First-principles data

Crystal  Symmetry  System  lab value  Theory  Remark  Result
BiSbTe3  R3m  neutral V_Bi, calculated in a cell of 35 atoms  -  PBE+D3(BJ)  doubtful  total spin moment ms of the cell 0.098 Bohr magnetons; largest local spin magnetic moment μ_spin 0.008 Bohr magnetons
Pd2AgSn2  P3m1  neutral V_Pd (next to 3 Ag, 3 Pd and 5 Sn), 30-atom simulation cell, with respect to the elemental phases  -  rev-vdW-DF2  doubtful: it includes the strain energy of another functional's geometry  ΔEf -0.1 eV
Ru2FeSn  Fm-3m  -  saturation moment per atom 0.825 μB (Heusler, 77 K, in a field of 7 kOe)  DFT-PBEsol  -  magnetization M 1.0 μB/atom
hcp Ni(0001)  P6_3/mmc  d_slab = 18.1 Å  Ni (Fm-3m): work function 5.15 eV (clean metal electrode)  DFT (LDA)  -  work function 5.5 eV
NbWMo2S8  Pmm2  neutral S-on-Mo antisite (site 1 of 2), 24-atom cell, from the pure elements  -  revTPSS  doubtful: it includes the strain energy of another functional's geometry  ΔEf 5.9 eV
P4S3Se3  Cm  neutral V_S (3-fold site), 30-atom simulation cell, with respect to the elemental phases  -  vdW-DF-C09  doubtful: it includes the strain energy of another functional's geometry  ΔEf 2.2 eV
rock-salt YN  Fm-3m  (001) surface, 14.6 Å film  -  BLYP  -  electron affinity χ 2.3 eV
PbCdTe2(11-20)  R-3m  d_slab = 8.8 Å  -  DFT-PBEsol  -  γ_surf 0.3 J/m^2
Ti2SiGe(100)  Pmn2_1  d_slab = 9.2 Å  -  DFT (LDA)  -  calculated electronic band gap 0.0 eV
α-quartz SiO2  P3_221  neutral Cu_i, 27-atom cell, O-rich growth conditions  -  RPBE  doubtful: it includes the strain energy of another functional's geometry  ΔEf 4.8 eV
vacancy-ordered double perovskite Rb2TiCl6  Fm-3m  -  volume 27.13 Å³/atom (diffraction)  DFT-PBE  -  cell volume per atom 30 Å3/atom
SnGe  F-43m  (110) surface, 6.6 Å film, hydrogen-capped  -  DFT-r2SCAN  -  ionization potential (IP) 4.8 eV
Cd8SeS3Te4  P3m1  -  -  DFT-PBEsol  -  formation energy from the elements -0.4 eV atom⁻¹
AuCuIn8  C222  (010) surface, 11.9 Å film  -  DFT-PBE  -  mean nearest-neighbour distance 2.802 Å; z_max − z_min of the slab's atomic positions 9.018 Å; shortest interatomic distance 2.785 Å
HfTiN2(110)  P4/mmm  d_slab = 4.3 Å  -  PET-OMAD-S (machine-learned potential)  -  γ_surf 1.4 J/m^2
cubic Ag2O(111)  Pn-3m  d_slab = 13.6 Å  -  DFT-r2SCAN  -  electron affinity χ 4.4 eV